| formula | symmetry | system | method | remark | calculated direct band gap [eV] | experiment |
|---|---|---|---|---|---|---|
| 1T-SnSe2 | P-3m1 | +2.25% uniaxial strain along [11-20], other dimensions held | GGA-PBE | - | 0.623 | unstrained SnSe2 (P-3m1): smallest direct gap = 1.62 eV (optical measurement) |
| orthorhombic BiSc2F9 | No. 65 | - | r2SCAN meta-GGA | - | 5.083 | - |
| tetragonal diindium pentatelluride (In2Te5) | No. 87 | - | GGA-PBEsol | - | 0.801 | - |
| triclinic Ba3SrMo4O16 | No. 1 | +1.5% biaxial strain parallel to (010), zero out-of-plane strain | r2SCAN meta-GGA | - | 4.394 | - |
| trigonal zirconium disulfide (ZrS2) | No. 164 | - | GW (G₀W₀@PBEsol) | - | 2.378 | - |
| tetragonal titanium oxyfluoride (TiOF2) | No. 123 | - | GW (G₀W₀@PBE) | - | 4.229 | - |
| monoclinic CdBiS2Br | No. 12 | - | HSE06@PBE | - | 2.565 | - |
| SnGeSiN4 | Cm | - | GGA-PBE | - | 1.163 | - |
| tetragonal NaNbO2S | No. 123 | at 20 gigapascals | B3LYP+D3(BJ) | - | 2.118 | - |
| ZnCdSSe | Pm | +1% uniaxial strain along [010] | GGA-PBEsol | - | 0.848 | Cd0.5Zn0.5S0.5Se0.5 (wurtzite, P63mc): band gap = 2.45 eV (film, 300 K, optical transmission) |
| YGaAlN3 | Cm | +0.75% uniaxial strain along [001] | HSE06@PBE | - | 3.934 | - |
| trigonal GeBi2Sb2Te7 | No. 156 | - | LDA (VWN) | - | 0.219 | - |
| tetragonal cadmium fluoride (CdF2) | No. 136 | +2.4% isotropic strain within the (001) plane | PBE0@PBE | - | 5.675 | unstrained CdF2 (Fm-3m): smallest direct gap = 8.7 eV |
| orthorhombic auric sulfide (Au2S3) | No. 43 | - | GGA-PBE | doubtful: the gap is so narrow that the bands may be crossed or inverted | 0.119 | - |
| BeHgZn2Te4 | Pm | - | HSE06@PBE | - | 1.703 | - |
| SnSi5C6 | P3m1 | -2.4% biaxial strain in the (0001) plane | TPSS | - | 1.977 | - |
| CsRbF2 | P4/mmm | - | AM05 | - | 5.863 | - |
| tetragonal ordered Zr0.5Ti0.5S2 | No. 115 | - | HSE06 hybrid DFT | - | 1.124 | - |
| orthorhombic BiNbTe4 | No. 74 | +1% isotropic strain within the (010) plane | HSE06 hybrid DFT | - | 0.294 | - |
| wurtzite AlN | P63mc | - | PBE+D3(BJ) | - | 4.178 | band gap = 6.2 eV (adamantine, 300 K) |
| tetragonal scandium phosphate (ScPO4) | No. 82 | - | PBE+D3(BJ)-ATM | - | 5.356 | - |
| rhombohedral Cs2CdS2O6 | No. 166 | - | HSE06@PBE | - | 5.112 | - |
| tetragonal MgPbO2 | No. 129 | +1.6% axial strain in the [001] direction | HSE06@PBE | - | 2.861 | - |
| monoclinic ordered Hf0.5Zr0.5O2 | No. 7 | - | HSE06 hybrid DFT | - | 5.913 | - |
| hexagonal cadmium sulphide (CdS) | No. 186 | - | GGA-PBEsol | - | 0.923 | CdS (zincblende, F-43m): band gap = 2.4 eV (300 K, direct) |
| hexagonal aluminum phosphide (AlP) | No. 186 | lattice fixed to that of AlAs | GW (G₀W₀@PBEsol) | - | 2.897 | unstrained AlP (zincblende, F-43m): smallest direct gap = 3.62 eV (300 K, excitonic gap, photoluminescence) |
| Pb3Sn2S5 | C2/m | - | SCAN | doubtful: the gap is so narrow that the bands may be crossed or inverted | 0.080 | - |
| rhombohedral KRbSn2O3 | No. 166 | +1.6% biaxial strain parallel to (0001), zero out-of-plane strain | HSE06@PBE | - | 1.649 | - |
| rhombohedral Y2ScGaN4 | No. 166 | - | HSE06 hybrid DFT | - | 2.476 | - |
| monoclinic zirconium tetrachloride (ZrCl4) | No. 13 | -2.4% isotropic strain within the (010) plane | GGA-PBEsol | - | 3.439 | - |
| KCuH2O2 | C2 | - | GW (G₀W₀@PBE) | - | 4.690 | - |
| tetragonal perovskite PTO | - | - | GLLB-SC | - | 4.201 | - |